Task: estimate the AM05 result for Nb₄Ru₃Al in P4/mmm, No. 123.
Answer: D(E) averaged from about 0.2 eV below to about 0.2 eV above E_F 1.084 states/eV per atom

Task: estimate the LDA (VWN) result for TiCuIn in P6₃/mmc, No. 194.
Answer: D(E) averaged from about 0.2 eV below to about 0.2 eV above E_F 0.904 states/eV per atom

Task: estimate the PBEsol+SOC result for La₃CAs in Pm3̄m, No. 221.
Answer: D(E) averaged from about 0.2 eV below to about 0.2 eV above E_F 0.742 states/eV per atom

Task: estimate the rev-vdW-DF2 result for Mo₄SiCN₂ in Pmm2, No. 25.
Answer: D(E) averaged from about 0.2 eV below to about 0.2 eV above E_F 0.408 states/eV per atom

Q: What does r2SCAN+SOC give for Nb₂Pb in I4/mmm, No. 139?
A: The D(E) averaged from about 0.2 eV below to about 0.2 eV above E_F is 0.404 states/eV per atom and the average band velocity magnitude at E_F is 4.511 10⁵ m/s.

Q: What does WC give for V₂MoFe in Fm3̄m, No. 225?
A: The D(E) averaged from about 0.2 eV below to about 0.2 eV above E_F is 0.567 states/eV per atom.

Q: What does DFT (PBEsol) give for Sc₄AsSb₂Bi in P2/m, No. 10?
A: The D(E) averaged from about 0.2 eV below to about 0.2 eV above E_F is 0.194 states/eV per atom, the modulus of rigidity (Hill average) is 39.04 GPa, the Hill-averaged Young's modulus is 99.71 GPa, the isotropic Poisson ratio (VRH) is 0.277, the v_L (polycrystal) is 4.518 km/s and the transverse sound velocity v_t of the polycrystalline aggregate is 2.509 km/s.

Task: estimate the r2SCAN+D3(BJ)+SOC result for Sc₃ZrCu₂ in P4/mmm, No. 123.
Answer: D(E) averaged from about 0.2 eV below to about 0.2 eV above E_F 0.801 states/eV per atom

Q: What does HSE06 hybrid DFT give for Ti₄NiPd in P4/mmm, No. 123?
A: The D(E) averaged from about 0.2 eV below to about 0.2 eV above E_F is 0.506 states/eV per atom.

Q: What does r2SCAN meta-GGA give for Sc₂O in I4₁/amd, No. 141?
A: The D(E) averaged from about 0.2 eV below to about 0.2 eV above E_F is 0.579 states/eV per atom, the Drude plasma energy ħω_p averaged over directions is 2.592 eV, the ħω_p,ab is 2.292 eV, the ω_p ∥ c is 3.108 eV, the ⟨ρλ⟩ (orientational average) is 25.75 10⁻¹⁶ Ω m² and the ab-plane ρ × λ is 29.39 10⁻¹⁶ Ω m².

Task: estimate the DFT (PBEsol) result for LaPdSi in I41md (+0.75% uniaxial strain along [110]).
Answer: D(E) averaged from about 0.2 eV below to about 0.2 eV above E_F 0.624 states/eV per atom, strain energy per atom 0.322 meV per atom and uniaxial stress (tension positive) 0.656 GPa

Experiment gives FeAu3 (alloy, Fm-3m) an ordered moment of 3 μB (for Fe, SQUID magnetometry).
Task: estimate the DFT (PBEsol) result for FeAu₃ in Pmmn, No. 59.
Answer: D(E) averaged from about 0.2 eV below to about 0.2 eV above E_F 0.809 states/eV per atom, electron spin polarization in an energy window around E_F -62.63 %, modulus of rigidity (Hill average) 38.93 GPa, Hill-averaged Young's modulus 108.6 GPa, maximum atom-resolved spin moment 3.167 μB and isotropic Poisson ratio (VRH) 0.395

Task: estimate the vdW-DF-cx result for BaCo₂B₂ in I4/mmm, No. 139.
Answer: D(E) averaged from about 0.2 eV below to about 0.2 eV above E_F 0.371 states/eV per atom

Q: What does WC give for ZrTiZn in P4/nmm?
A: The D(E) averaged from about 0.2 eV below to about 0.2 eV above E_F is 1.157 states/eV per atom.

Task: estimate the HSE06 hybrid DFT result for Sr₂Y in R3̄m, No. 166 (same cell size and shape as Sr₂Ca).
Answer: D(E) averaged from about 0.2 eV below to about 0.2 eV above E_F 1.959 states/eV per atom and average band velocity magnitude at E_F 2.036 10⁵ m/s

Task: estimate the HSE12s+SOC result for Sr₂Ni₂Ru₂Si₃Ge in C2, No. 5 (+1.5% (001) biaxial strain).
Answer: D(E) averaged from about 0.2 eV below to about 0.2 eV above E_F 0.243 states/eV per atom, strain energy per atom 4.573 meV per atom and mean in-plane normal stress in the tension-positive convention 2.679 GPa